* BaSn2S3 [P21/m], (011) surface: r2SCAN+rVV10 surface energy per unit area 0.44 J/m²
* orthorhombic titanium tin oxide (TiSnO4) [Cmmm, No. 65]: the Bethe-Salpeter equation (on r2SCAN's bands) Bethe-Salpeter binding energy Eb of the first singlet exciton 0.379 eV, energy of the lowest singlet exciton relative to the lowest triplet 17.9 meV, splitting between the lowest singlet and the first non-dark singlet 379 meV
* tetragonal Li-Ag compound Li3Ag2 [P4/mmm, No. 123]: r2SCAN+rVV10, from the Fermi surface mean intraband plasma frequency 6.41 eV
* tetragonal lithium beryllium arsenide (LiBeAs) [P4/nmm, No. 129]: HSE06 hybrid DFT V/N 14.3 Å^3/atom; vs lab value: volume = 14.57 Å³/atom (diffraction)
* tetragonal niobium chromium silicide (Nb4CrSi3) [I4/mcm, No. 140], (211) surface, NM calculation: GGA-PBEsol WF 3.77 eV
* Ti3Ge [I-4]: r2SCAN meta-GGA spin polarization P of the electric current (P < 0 for minority spin) 0.00 %, smallest principal plasma frequency 1.20 eV, ħω_p (largest principal component) 1.91 eV, ρλ 32.1 10⁻¹⁶ Ω m², resistivity × electron MFP, best axis 20.0 10⁻¹⁶ Ω m², ρ0λ along the worst transport axis 45.9 10⁻¹⁶ Ω m²
* orthorhombic BaLaSmCuO5 [Cmmm, No. 65]: r2SCAN+rVV10 E_f -2.96 eV atom⁻¹
* orthorhombic Zr-Sn compound ZrSn2 [Fddd, No. 70]: r2SCAN+rVV10 V/N 22.5 Å^3/atom
* monoclinic Gd6C3Cl5 [C2/m, No. 12]: r2SCAN, quasi-harmonic to first order direction-averaged linear expansion coefficient αL(300 K) computed with the r2SCAN functional 11.9 ppm/K, mean linear CTE (300–1000 K, r2SCAN) 12.6 ppm/K, thermodynamic Gruneisen parameter γth at T = 300 K from the r2SCAN meta-GGA 0.96, isochoric temperature derivative of pressure at 300 K from r2SCAN 1.64 MPa/K
* orthorhombic barium gallium silicide (Ba3Ga3Si) [Imm2, No. 44]: r2SCAN meta-GGA volumetric mass density 4.85 g cm⁻³, signed distance to the hull of all other phases (positive above) 20 meV/atom, cohesive energy 3.28 eV atom⁻¹, DOS(EF) 0.43 per eV per atom
* tetragonal silver copper aluminum telluride (AgCuAl2Te4) [I-4, No. 82]: r2SCAN meta-GGA magnetic moment per atom 0.00 μ_B/atom
* hexagonal indium sulfide (InS) [P63/mmc, No. 194]: an independent-particle absorption spectrum (r2SCAN+rVV10, shifted to HSE06's gap) calculated optical absorption edge minus bandgap 0.08 eV, birefringence Δn at 589 nm 0.238, refractive index at 589 nm 2.77
* La4As3Se [Cmmm]: r2SCAN meta-GGA r2SCAN square-wire resistivity ρ (w = 8 nm, T = 300 K, any SOC correction included) 50.4 micro-ohm cm, Drude momentum relaxation time of electrons at 300 K in r2SCAN, with any spin-orbit coupling correction included 18.9 fs, r2SCAN Ziman electron-phonon resistivity at 77 K, SOC-corrected where applicable 3.95 micro-ohm cm, plasma frequency (r2SCAN, with any SOC correction) 3.27 eV, r2SCAN phonon-limited temperature coefficient of resistivity α at 300 K with any correction for spin-orbit coupling 0.357 % per K, electrical resistivity anisotropy ratio (max/min) 1.04
* orthorhombic hafnium zirconium nitride (HfZr2N4) [Pnma, No. 62]: r2SCAN+rVV10 incompressibility 218 GPa
* zinc-blende GeSi [F-43m]: r2SCANh calculated direct band gap 2.70 eV, volumetric mass density 3.95 g cm⁻³, signed distance to the hull of all other phases (positive above) 11 meV/atom
* NaTc3As2 [P6/mmm]: r2SCAN, from the Fermi surface mean intraband plasma frequency 3.08 eV
* Mg3SbN [Pm-3m]: r2SCAN meta-GGA incompressibility 86 GPa
* InGa2Te3 [C2/m]: DFT-LDA volumetric mass density 5.87 g cm⁻³, signed distance to the hull of all other phases (positive above) 18 meV/atom
* cubic titanium tungsten nitride (Ti3WN4) [Pm-3m, No. 221]: r2SCAN+DMFT at 600 K with no U on the anions, paramagnetic, from the conductivity under 0.5 eV plasma energy from the DMFT conductivity integrated up to 0.5 eV 8.11 eV
* ZnSnAsP [Cc]: r2SCAN+rVV10 incompressibility 70 GPa
* triclinic TiTaSbO6 [P-1, No. 2]: r2SCANh magnetic moment per atom 0.00 μ_B/atom
* rhombohedral MgSb2Te4 [R-3m, No. 166]: AMSET without the carriers' screening of phonons (r2SCAN's bands fitted to HSE06's, with spin-orbit coupling) μh (AMSET, 600 K) 104 cm2/V·s, maximum p-type power factor at 600 K from AMSET 4.0 μW/(cm K²), AMSET-predicted Seebeck coefficient α at nh = 10¹⁹ cm⁻³ and T = 600 K 172 μV/K, ZT_max (p-type, T = 600 K, κph assumed) 0.20, hole drift mobility along the second-best axis at T = 600 K from AMSET 130 cm2/V·s, Fröhlich scattering rate for holes in the pristine material at 600 K 74.9 per ps
* Ca2MgPd2 [Immm]: GGA-PBEsol V/N 22.1 Å^3/atom
* orthorhombic CrVO4 [Cmcm], gap: HSE06, wavelength: 193, period: 100, width: 30, height: 240: r2SCAN+U with the gap of HSE06, with independent particles 193 nm refractive index (RI) of the film 2.52, Im(ñ) of the film at 193 nm 1.44
* rhombohedral Sc5SbTe4 [R-3m, No. 166], spin-orbit: if heavy: Eliashberg theory (on r2SCAN's linear response, with PBEsol's spin-orbit correction) isotropic Migdal–Eliashberg critical temperature 0.0 K, r2SCAN superconducting critical temperature from the anisotropic Eliashberg equations with any spin–orbit coupling (SOC) correction applied 0.0 K, λe-ph 0.29, r2SCAN logarithmically averaged phonon energy ħω_log, with the spin-orbit coupling correction if any 15.6 meV, linear specific heat coefficient γel (r2SCAN, incl. any SOC correction) 18.15 mJ/(mol K²), λ × mean-squared phonon energy from r2SCAN (SOC correction included, if any) 100 meV²
* rhombohedral Ge5Te6 (01-12) [R-3, No. 148]: r2SCAN meta-GGA surface energy per unit area 0.14 J/m²
* hexagonal Hf-Mn-Sn compound HfMn6Sn6 [P6/mmm, No. 191]: r2SCAN+DMFT at 600 K with a fixed double counting change in resistivity ρ on lowering the assumed scattering rate from Γ to Γ/10 1 %, paramagnetic PF (DMFT, 600 K) 0.0 μW/(cm K²), κel (DMFT, PM phase, T = 600 K) 7.0 W/mK
* Pd3AgBi [P21/m]: r2SCAN+rVV10, with independent particles Im(ñ) of the film at 193 nm 1.57, 193 nm refractive index (RI) of the film 1.45, film thickness required to reach an optical density of 3 at 193 nm 70 nm
* monoclinic Pr3SbTe2 [C2/m, No. 12]: r2SCAN+rVV10 E_f -1.66 eV atom⁻¹
* Sb2Br9 [P-3m1]: r2SCAN+rVV10 spin polarization P of the electric current (P < 0 for minority spin) 0.00 %, r.m.s. velocity on the Fermi surface 4.23 10⁵ m/s, smallest principal plasma frequency 0.75 eV, ρλ 90.9 10⁻¹⁶ Ω m², resistivity × electron MFP, best axis 66.2 10⁻¹⁶ Ω m², ρ0λ along the worst transport axis 359.1 10⁻¹⁶ Ω m²
* ScTaRu2 [Fm-3m]: r2SCAN meta-GGA E_f -0.68 eV atom⁻¹
* NiAs-type MgSe: r2SCAN+rVV10 lattice thermal conductivity along the a axis at 300 K from the Boltzmann transport equation with r2SCAN 4.69 W/mK, κ_lat,b (300 K, BTE, r2SCAN) 4.69 W/mK, κL,c(300 K) from DFT (r2SCAN) + phonon BTE 6.78 W/mK, phonon MFP at 50% of cumulative κL at 300 K from the Boltzmann transport equation with r2SCAN 12.6 nm, r2SCAN-BTE orientationally averaged lattice thermal conductivity at 300 K in the isotopically pure limit 5.59 W/mK, four-phonon contribution to the total scattering rate of heat-carrying phonons at 300 K (BTE, r2SCAN) 8.6 %